Benchmark for C5H4ClNO3S (P21/c)

Volume: calculated: r2SCAN+rVV10 10.62 Å³/atom | lab: 11.09 Å³/atom (293 K, diffraction)